## Na2ZnGeO4 (space group Pc)
DFT-HSE06 results
volume: 13.4 Å³ per atom
measured: volume 13.26 Å³/atom (diffraction)

## Y4BiTe3 (space group R-3m)
r2SCAN+D4 results
magnetic moment: 0.00 μB per atom

## TiRuO4(010) (space group Cmmm)
DFT-r2SCAN results
work function φ: 5.73 eV

## Ti4ON (space group Fdd2), spin-orbit: if heavy
DFT-r2SCAN results
phonon-limited resistivity at 300 K along the most conductive direction (r2SCAN, with any spin-orbit correction): 26.62 uOhm cm
ρ_max/ρ_min over directions (r2SCAN, SOC-corrected where applicable): 2.83
ρ_ph(77 K) from Ziman's formula (r2SCAN, with any SOC correction): 3.93 uOhm cm
(1/ρ)(dρ/dT) of the phonon-limited resistivity at 300 K in r2SCAN with any SOC correction: 0.423 % per K
Drude relaxation time at 300 K (r2SCAN, with any spin-orbit correction): 10.9 fs
plasma energy ħω_p calculated with r2SCAN, including any SOC shift: 3.13 eV

## Sc4Te4Se (space group C2/m)
Eliashberg theory (on r2SCAN's linear response, with PBEsol's spin-orbit correction) results
product λ⟨ω²⟩ of EPC constant and mean square phonon frequency in r2SCAN, with any SOC correction: 110 meV²
logarithmic average phonon frequency ω_log in r2SCAN, including any spin-orbit correction: 14.5 meV

## Tm2Ir9B6 (space group P6/mmm)
time-dependent r2SCAN results
energy loss at the strongest EEL peak by time-dependent density functional theory: 24.7 eV

## α-Mg3Bi2 (space group P-3m1)
r2SCAN+rVV10 results
volume: 27.5 Å³ per atom

## Ga2Al4O9 (space group C2/m)
DFT-r2SCAN results
G-modulus: 101 GPa
modulus of elasticity in tension: 259 GPa

## BaZnO2 (space group P3121)
a fit to the RPA's screening (on r2SCAN's bands) results
reciprocal screening length: 1.34 Å⁻¹

## ordered Mg0.5Zn0.5Te0.5Se0.5 (space group R3m)
derived from AMSET without the carriers' screening of phonons (r2SCAN's bands fitted to HSE06's, with spin-orbit coupling), and from the phonons' Boltzmann equation (r2SCAN+rVV10) results
ZT_max (p-type, T = 600 K, κ_ph scaled from 300 K): 0.054

## SrCd2O3 (space group Immm)
DFT-r2SCAN results
crystal density: 6.68 g/cc
decomposition energy ΔE_d (compound minus competing phases): 79 meV atom⁻¹
atomisation energy per atom: 3.82 eV atom⁻¹

## Sc2MoO6 (space group P4_2/mnm), temperature: 300
DFT-HSE06 results
κ_L along the highest-κ_L direction (BTE, HSE06, 300 K): 5.09 W m⁻¹ K⁻¹
average isotopically pure lattice thermal conductivity at 300 K (BTE, HSE06): 5.11 W m⁻¹ K⁻¹
proportion of heat-carrying phonon scattering due to 4-phonon interactions at 300 K (Peierls-Boltzmann equation, HSE06 hybrid functional): 15.2 %
phonon mean free path at 50% cumulative lattice thermal conductivity at 300 K (BTE, HSE06): 7.9 nm
HSE06 lattice thermal conductivity in the a direction at 300 K from the phonon BTE: 5.05 W m⁻¹ K⁻¹
BTE-calculated LTC along the b axis at 300 K using HSE06: 5.05 W m⁻¹ K⁻¹

## KCrSnS4 (space group Pm)
DFT-r2SCAN results
ΔH_f: -1.00 eV atom⁻¹

## LaGeBi (space group Cmcm), pair: Bi Ge
a learned potential, in random cells that it relaxed and DFT didn't results
ordering energy ΔE_ord from a machine-learned interatomic potential, in cells optimised with that potential and not with DFT: 80 meV atom⁻¹

## Sn2OF5 (space group C2/m)
r2SCAN+rVV10 results
magnetic moment: 0.00 μB per atom

## W3NiB3 (space group Cmcm)
r2SCAN with the coupling to phonons results
electronic heat capacity coefficient γ_el (r2SCAN functional): 6.12 mJ/(mol K²)